{"compound": "AuAg7Ti4", "space_group": "I4mm", "method": "EAM (force field)", "bulk modulus B0 [GPa]": 100}
{"compound": "ordered Cs0.2Rb0.8Br", "space_group": "Immm", "method": "DFT-PBEsol", "bulk modulus B0 [GPa]": 14}
{"compound": "IrCoPtAl", "space_group": "P4mm", "system": "(110) surface, 7.8 Å film", "method": "hybrid DFT (HSE06)", "DOS within ~0.2 eV of EF [states/eV per atom]": 0.364, "spin polarization P close to the Fermi level [%]": -33.42, "largest local spin magnetic moment μ_spin [μ_B]": 2.372}
{"compound": "ordered Ta0.5Nb0.5W0.5Mo0.5", "space_group": "Cmm2", "system": "point defect Zr_Ta, 1 in 9", "method": "PET-OMat-S (machine-learned potential)", "energy of substitution [eV]": 0.7}
{"compound": "Al2B2P3As", "space_group": "P3m1", "method": "DFT-PBEsol", "DOS within ~0.2 eV of EF [states/eV per atom]": 0.085, "arithmetic mean of the Voigt and Reuss shear moduli [GPa]": 53.86, "modulus of elasticity (Hill average) [GPa]": 137.3, "elastic tensor component C11 [GPa]": 166.2, "elastic tensor component C12 [GPa]": 61.13, "elastic tensor component C13 [GPa]": 47.14}
{"compound": "PdCrO4", "space_group": "I41md", "system": "(100) surface, 9.5 Å film", "method": "MACE-MPA-0 (machine-learned potential)", "surface energy per unit area [J m⁻²]": 0.8}
{"compound": "FeKO2", "space_group": "I-42d", "method": "optB86b-vdW", "largest local spin magnetic moment μ_spin [μ_B]": 3.436, "experiment": "FeKO2 (Pbca): ordered moment = 3.91 μB (for Fe)"}
{"compound": "ordered BiSeI0.25Cl0.75", "space_group": "Pm", "method": "DFT-PBEsol", "remark": "doubtful: the cell and its end members may not have kept one structure", "mixing enthalpy with respect to Pnma BiSeI and Pnma BiSeCl [meV/atom]": 7.786}
{"compound": "Au2Cu2SnBi", "space_group": "I4mm", "system": "(100) surface, 8.4 Å film", "method": "MACE-MPA-0 (machine-learned potential)", "surface energy per unit area [J m⁻²]": 0.6}
{"compound": "AlPtFeHf", "space_group": "F-43m", "system": "point defect In_Al, 1 in 8", "method": "hybrid DFT (HSE06)", "DOS within ~0.4 eV of EF [states/eV per atom]": 0.264, "spin polarization P close to the Fermi level [%]": 46.97, "total spin magnetic moment of the cell [μ_B]": 16, "largest local spin magnetic moment μ_spin [μ_B]": 2.767}
{"compound": "CaMnF6", "space_group": "C2/m", "method": "HSEsol", "remark": "doubtful", "electron band mass [m_e]": 2.32}
{"compound": "CdRb2Cl2Br2", "space_group": "I4/mmm", "method": "DFT-PBEsol", "elastic tensor component C33 [GPa]": 34.34, "elastic tensor component C44 [GPa]": 4.19, "νH": 0.326, "polycrystalline P-wave velocity [km/s]": 2.828, "transverse elastic wave velocity in the polycrystal [km/s]": 1.436, "θD^el [K]": 150.2}
{"compound": "LaBa3O4(010) surface", "space_group": "C2/m", "system": "7.5 Å film", "method": "hybrid DFT (HSE06)", "E_vac − EF [eV]": 2.8}
{"compound": "AuMoV2(110) surface", "space_group": "P4/mmm", "system": "8.8 Å film", "method": "r2SCAN+D3(BJ)+SOC", "DOS within ~0.2 eV of EF [states/eV per atom]": 1.046}
{"compound": "ordered LaIn0.2Al0.8", "space_group": "P4/mmm", "method": "hybrid DFT (HSE06)", "DOS within ~0.4 eV of EF [states/eV per atom]": 0.319}
{"compound": "Al5InP5Sb", "space_group": "Cm", "system": "neutral point defect Vac_P (site 3 of 5), 36-atom cell, from the pure elements", "method": "DFT-PBEsol", "E_f [eV]": 3.8}
{"compound": "NiTiBaAs2(100) surface", "space_group": "I-4m2", "system": "12.0 Å film", "method": "r2SCAN+rVV10", "total magnetic moment per atom [μB/atom]": 0.1}
{"compound": "Zr2Si", "space_group": "I4/mcm", "system": "point defect Re_Si, 12.5% Re", "method": "DFT-PBEsol", "DOS within ~0.4 eV of EF [states/eV per atom]": 0.769}
{"compound": "Ge2BiSbS2Te3", "space_group": "Cm", "method": "hybrid DFT (HSE06)", "calculated E_gap [eV]": 0.7}
{"compound": "Ga8Se3S5", "space_group": "P1", "system": "neutral Ga vacancy (site 1 of 8), 32-atom cell", "method": "PBEsol+D3(BJ)", "remark": "doubtful", "total spin magnetic moment of the cell [μ_B]": 0.977}
{"compound": "ordered WS1.5Te0.25Se0.25", "space_group": "Pm", "method": "r2SCAN+D3(BJ)", "bulk modulus B0 [GPa]": 58}
{"compound": "TlLuPo2", "space_group": "R-3m", "method": "EV93", "calculated smallest direct gap [eV]": 1.052}
{"compound": "Al6PAs4Sb", "space_group": "Pm", "system": "point defect Ge_Sb, 1 in 4", "method": "DFT (r2SCAN)", "remark": "doubtful", "energy of substitution [eV]": 0.8}
{"compound": "VCsP2S7", "space_group": "C2", "system": "neutral point defect Va_S (site 4 of 4), 33-atom cell", "method": "r2SCAN+D3(BJ)", "total spin magnetic moment of the cell [μ_B]": 6, "largest local spin magnetic moment μ_spin [μ_B]": 1.802}
{"compound": "Nb4W5", "space_group": "I4/mmm", "system": "(100) surface, 14.4 Å film", "method": "DFT (r2SCAN)", "E_vac − EF [eV]": 3.9}
{"compound": "luzonite Cu3AsS4", "system": "point defect O_S, 1 in 16", "method": "r2SCAN+D3(BJ)-ATM", "remark": "doubtful: it includes the strain energy of another functional's geometry", "energy of substitution [eV]": -0.5}
{"compound": "Al5GaAs5Sb", "space_group": "P3m1", "system": "neutral point defect Vac_As (site 2 of 5), 48-atom cell, from the pure elements", "method": "GAM", "remark": "doubtful", "E_f [eV]": 2.6}
{"compound": "Zr6Hf9PSe20Te9", "space_group": "P31m", "method": "rev-vdW-DF2", "DOS within ~0.4 eV of EF [states/eV per atom]": 0.218}
{"compound": "MoGe2", "space_group": "P6222", "system": "(0001) surface, 13.5 Å film", "method": "DFT (r2SCAN)", "nearest-neighbor distance averaged over all atoms [angstrom]": 2.552, "vertical distance between the film's topmost and bottommost nuclei [angstrom]": 11.52, "shortest interatomic distance d_min [angstrom]": 2.471}
{"compound": "AuFr5Br4(100) surface", "space_group": "I4/mmm", "system": "10.3 Å film", "method": "hybrid DFT (HSE06)", "calculated E_gap [eV]": 3.0}
{"compound": "In2Cs2As2S", "system": "slab model of the (110) surface, about 12 Å thick (on the ordered crystal's own axes)", "method": "HSE12", "E_vac − E_VBM [eV]": 3.9}
{"compound": "Al2Ga2Mg", "space_group": "I4/mmm", "system": "neutral point defect Al_Mg, 45-atom cell", "method": "r2SCAN+SOC", "remark": "doubtful", "DOS within ~0.4 eV of EF [states/eV per atom]": 0.260}